First-principles data

Crystal & Space group & System & Method & Remark & Computed band gap E$_{g}$ [eV] & lab value \\
\hline
ZrSiC2 & P63mc & -0.75% biaxial strain in the (0001) plane & M11 & - & 5.84 & - \\
ordered Cd$_{0.5}$Zn$_{0.5}$S$_{0.875}$Se$_{0.125}$ & P3m1 & - & PBEsol & - & 0.69 & - \\
ordered In$_{0.5}$Ga$_{0.5}$Sb$_{0.75}$As$_{0.25}$ & P3m1 & +1.5% equibiaxial strain in (0001) & HSE06 & - & 0.00 & - \\
Ba$_{5}$OSSb$_{2}$ & P4/mmm & - & DD-RSH-CAM & - & 1.35 & - \\
Ba$_{2}$H$_{6}$Os & Fm$\bar{3}$m & - & r²SCAN & - & 2.25 & - \\
Ta3Rh5 & Amm2 & - & HSE12 & - & 0.00 & - \\
ordered Hg$_{0.5}$Zn$_{0.5}$Se & I$\bar{4}$2d & at 4.5 GPa & HISS & - & 1.55 & - \\
FNO & P2$_{1}$2$_{1}$2$_{1}$ & at 4.5 GPa & DD-r2SCANH & doubtful: the cells may differ in a second way, such as a distortion that only some of them made, so their differences needn't come from the stated change & 5.86 & - \\
bismuthinite (Bi$_{2}$S$_{3}$) & - & -2.4% [001] uniaxial strain & LDA & - & 1.19 & unstrained Bi2S3 (Pnma): band gap 1.3 eV (direct) \\
Mg2GeSe4 & I-42m & - & DD-r2SCANH & - & 3.69 & Mg2GeSe4 (orthorhombic, Pnma): band gap 2.02 eV (single crystal) \\
MgNi$_{4}$Ti & F$\bar{4}$3m & lattice parameters set to MgHfNi$_{4}$ values & HSE06 & - & 0.00 & - \\
Al$_{6}$BGaN$_{8}$ & F$\bar{4}$3m & at 3 GPa & PBEsol & - & 3.09 & - \\
ordered In$_{0.2}$Ga$_{0.4}$Al$_{0.4}$Sb & Imm2 & - & LDA & - & 0.53 & - \\
HfPtS$_{4}$ & P$\bar{3}$m1 & -2% equibiaxial strain in (0001) & PBEsol & - & 0.59 & - \\
ordered Mg$_{0.75}$Hg$_{0.25}$S & P$\bar{4}$3m & - & SCAN0 & - & 3.83 & - \\
ordered GaP$_{0.8}$As$_{0.2}$ & Imm2 & lattice parameters set to Al$_{5}$P$_{4}$As values & HSEsol & - & 2.06 & unstrained GaP0.8As0.2 (alloy, F-43m): band gap 2.2 eV (300 K) \\
GeSiSn & C2/m & - & HSE06 & - & 0.50 & - \\
NaSTeY & R3m & lattice parameters set to YInSTe values & rSCAN & - & 1.73 & - \\
Ga$_{4}$N$_{3}$P & Cm & - & PBEsol & - & 0.00 & - \\
C11b AlCr$_{2}$ & - & +2% [100] uniaxial strain & HSE12 & - & 0.00 & - \\
L12 HfPt$_{3}$ & - & -2.25% equibiaxial strain in (001) & GW (G0W0@PBEsol) & - & 0.00 & - \\
ordered Rb$_{0.5}$Cs$_{0.5}$PbAs & C2/m & - & optB88-vdW & - & 0.00 & - \\
AsP$_{2}$Sc$_{4}$Te & Cmmm & - & HSE06 & - & 0.00 & - \\
CCdN$_{2}$ & I$\bar{4}$2d & -0.75% equibiaxial strain in (100) & HISS & - & 4.49 & - \\